vanadium(IV) sulfide (space group Cmcm) by rVV10 => net magnetization 0.28 μB/atom
chromium selenide bromide (space group P3m1), 2D slab, number of layers: 1 by rMS-RPBEl => net magnetization 1.00 μB/atom
(10-10) Al3CuTi2 surface (space group P6_3/mmc), 4.4 Å slab by HSE => net magnetization 0.40 μB/atom
(101) Fe2PrSi2 surface (space group I4/mmm), 3.6 Å slab by PBEsol+SOC => net magnetization 0.12 μB/atom
(100) FeNi surface (space group P4/nmm), 4.9 Å slab by r²SCAN => net magnetization 1.86 μB/atom
Cu4FeGa3S8 (space group C2) by GGA-PBEsol (remark: doubtful: it relaxed to a cell whose proportions differ from the given one's by over 8%) => net magnetization 0.27 μB/atom
Au2MgMn (space group P4/mmm) by PBEsol+SOC => net magnetization 1.02 μB/atom
Rh4Pd, (001) film, about 14 Å thick ({110} on the underlying cubic axes), with Co for the outermost Rh by HISS => net magnetization 1.32 μB/atom
CaCuP2, (100)-oriented film, ca. 10 Å thick, in the ordered crystal's own setting, outermost Ca sites occupied by La by HSEsol => net magnetization 0.03 μB/atom
Cl3CoCuI (space group P1) by DFT-LDA => net magnetization 0.66 μB/atom
(11-20) BrEu2H3 surface (space group P-3m1), 4.0 Å slab by PBEsol+SOC => net magnetization 2.32 μB/atom
(100) CGe2Mn2Zr2 surface (space group I4/mmm), 9.5 Å slab by HSE => net magnetization 1.05 μB/atom
O3-cobalt(IV) oxide by HSE06+D3(BJ) => net magnetization 0.33 μB/atom
CuGaMn, (11-20)-oriented film, ≈8 Å thick, Cu → Ag substitution at the outermost Cu sites by GGA-PBEsol => net magnetization 1.03 μB/atom
Fe2Mn6Pd (space group C2/m) by GGA-PBEsol (remark: not the ground state; doubtful) => net magnetization 0.18 μB/atom
Fe4Ga4Y3 (space group I-43m) by r²SCAN => net magnetization 0.73 μB/atom
SbSeU (space group P4/nmm) by HSE => net magnetization 0.94 μB/atom; vs measured: saturation moment per atom 0.56 μB (5 K, spontaneous moment from easy-axis magnetisation)
(100) Co2Ni surface (space group I4/mmm), 4.9 Å slab by r²SCAN => net magnetization 1.53 μB/atom
Co2MnNi5 (space group Fmm2) by WC => net magnetization 1.25 μB/atom
PtS4V (space group C2/m), 2D slab, number of layers: 1 by v2-sregTM => net magnetization 0.17 μB/atom
RbCeSe2 (space group R-3m) by r²SCAN => net magnetization 0.25 μB/atom
BrCl5Cs2Os (space group I4mm) by r²SCAN => net magnetization 0.22 μB/atom
AgCr2CuSe8Sn2 (space group Imm2) by r²SCAN => net magnetization 0.43 μB/atom
orthorhombic YFO by GGA-PBEsol => net magnetization 0.56 μB/atom